DFT results

Q: What does EAM (force field) give for AlCu₇Ag₈ (P3m1) (-1.5% axial strain in the [112̄0] direction)?
A: The average volume per atom is 15.1 Å3/atom.

Task: estimate the CHGNet 0.3.0 (machine-learned potential) result for tetrataenite (FeNi).
Answer: average volume per atom 11.2 Å3/atom
In experiments on it, the volume is 11.49 Å³/atom (diffraction).

Q: What does DFT-PBEsol give for ordered In₀.₇₅Al₀.₂₅N (Pmm2)?
A: The average volume per atom is 14.1 Å3/atom.

Q: What does PET-OMat-S (machine-learned potential) give for Tl₆Au₄Rb (P6̄m2)?
A: The softest optical mode frequency at q = 0 (negative if unstable) is 16.86 cm-1.

Task: estimate the PET-OMat-S (machine-learned potential) result for YRe2SiC (Cmcm) (+2% biaxial strain in the (001) plane).
Answer: E_strained − E_unstrained 11.79 meV per atom and mean in-plane normal stress in the tension-positive convention 5.671 GPa

Q: What does DFT (r2SCAN) give for an ultrathin sheet of ReMoS₄?
A: The DOS within ~0.2 eV of EF is 0.526 states/eV per atom.

Task: estimate the DFT (r2SCAN) result for ordered In₀.₅Al₀.₅As₀.₅Sb₀.₅ (Pm).
Answer: formation energy -0.33 eV atom⁻¹

Task: estimate the DFT-PBEsol result for AlInZnO₄ (Imma).
Answer: average volume per atom 11.1 Å3/atom

Q: What does DFT (r2SCAN) give for NiScP (F4̄3m)?
A: The computed bandgap is 0.67 eV.

Q: What does DFT-PBEsol give for Pb6SeS2Te3 (P31m) (remark: doubtful)?
A: The electron effective mass is 0.61 mₑ.

Task: estimate the DFT-PBEsol result for Rb₂GeSe₃ (C2/m) (-2.4% axial strain in the [001] direction).
Answer: d_max from Se to its first coordination shell 2.442 angstrom and mean strain normal to the load axis 0.502 %

Task: estimate the DFT-PBEsol result for α-magnesium antimonide (+0.8% axial strain in the [0001] direction).
Answer: softest optical mode frequency at q = 0 (negative if unstable) 74.83 cm-1

Task: estimate the SCAN result for CrMo₃CN₃ (Pm) (P = 3 GPa).
Answer: average volume per atom 9.5 Å3/atom

Q: What does HSE06@PBE give for InAlN2 (P-6m2) (at 16 GPa)?
A: The computed lowest direct band-gap energy E_dir is 2.954 eV.
When Al0.5In0.5N (alloy, wurtzite, P63mc) is measured, the optical gap is 2.56 eV (film, sputtered on sapphire, degenerate n-type 10^20-10^21 cm-3, Burstein-Moss shifted).

Task: estimate the PBE+rVV10L result for Ti₂AlCuO₆ (R3) (uniaxial strain ∥ [11̄00]: -3%, transverse dimensions constant).
Answer: computed bandgap 0.97 eV

Q: What does DFT-PBE give for defect chalcopyrite Al₂CdTe₄ (uniaxial strain ∥ [100]: +2%, transverse dimensions constant)?
A: The E_strained − E_unstrained is 1.617 meV per atom and the longitudinal stress in uniaxial tension (+) or compression (−) is 0.758 GPa.